Calculated properties

DFT-r2SCAN run on RbGe2AsBr2 (#187) finished: arithmetic mean of the Voigt and Reuss shear moduli = 14.93 GPa, Hill Young's modulus EH = 39.12 GPa, stiffness matrix element C11 = 45.41 GPa, stiffness matrix element C12 = 26.00 GPa, stiffness matrix element C13 = 25.10 GPa, stiffness matrix element C33 = 70.45 GPa
PET-OMAD-S (machine-learned potential) run on beryllium (#229) finished: arithmetic mean of the Voigt and Reuss shear moduli = 49.48 GPa, Hill Young's modulus EH = 130.0 GPa, E − E_hcp = 87.91 meV per atom, Poisson's ratio (Hill) = 0.314 [expt.: Be (70-layer polytype, P63/mmc): Poisson's ratio = 0.08 (polycrystal, grade I-70H); Be (P63/mmc): shear modulus = 145 GPa (298 K), Young's modulus = 300 GPa (bulk)]
PET-MAD-S 1.6 (machine-learned potential) run on Nb3AsP2 (#8), Cm order with 25% unlike pairs finished: arithmetic mean of the Voigt and Reuss shear moduli = 97.39 GPa, Hill Young's modulus EH = 244.1 GPa, Poisson's ratio (Hill) = 0.253, longitudinal sound velocity vl (polycrystalline) = 6.501 km/s, S-wave velocity of the polycrystalline material = 3.737 km/s, elastic Debye temperature θD = 485.4 K
PET-OMat-S (machine-learned potential) run on Ru4IrNi3 (#42) finished: arithmetic mean of the Voigt and Reuss shear moduli = 111.6 GPa, Hill Young's modulus EH = 292.4 GPa, Poisson's ratio (Hill) = 0.310, longitudinal sound velocity vl (polycrystalline) = 5.714 km/s, S-wave velocity of the polycrystalline material = 2.995 km/s, elastic Debye temperature θD = 425.3 K
PET-MAD-S 1.6 (machine-learned potential) run on wurtzite indium arsenide (#186), on the lattice of InP finished: arithmetic mean of the Voigt and Reuss shear moduli = 21.64 GPa, Hill Young's modulus EH = 59.94 GPa, stiffness matrix element C11 = 117.7 GPa, stiffness matrix element C12 = 77.67 GPa, stiffness matrix element C13 = 61.73 GPa, stiffness matrix element C33 = 144.9 GPa [expt.: unstrained InAs (F-43m): shear modulus = 29.5 GPa (isotropic average of measured elastic constants), Young's modulus = 74 GPa]
MACE-MPA-0 (machine-learned potential) run on full-Heusler TaFe2Al finished: arithmetic mean of the Voigt and Reuss shear moduli = 123.3 GPa, Hill Young's modulus EH = 318.1 GPa, stiffness matrix element C11 = 398.4 GPa, stiffness matrix element C12 = 179.7 GPa, stiffness matrix element C44 = 133.6 GPa, Poisson's ratio (Hill) = 0.290
r²SCAN+D3(BJ)-ATM run on In3GaAs3Bi (#38) finished: arithmetic mean of the Voigt and Reuss shear moduli = 23.88 GPa, Hill Young's modulus EH = 62.24 GPa, Poisson's ratio (Hill) = 0.303, longitudinal sound velocity vl (polycrystalline) = 3.735 km/s, S-wave velocity of the polycrystalline material = 1.985 km/s, elastic Debye temperature θD = 214.8 K
DFT-PBEsol run on niobium phosphide (#109) finished: arithmetic mean of the Voigt and Reuss shear moduli = 113.5 GPa, Hill Young's modulus EH = 287.0 GPa, stiffness matrix element C11 = 346.6 GPa, stiffness matrix element C12 = 167.7 GPa, stiffness matrix element C13 = 136.0 GPa, stiffness matrix element C33 = 273.7 GPa [expt.: C11 = 350 GPa (tetragonal non-centrosymmetric, single crystal, 77 K, ultrasound pulse-echo), C33 = 280 GPa (tetragonal, 1.8 K, ultrasound pulse-echo with density)]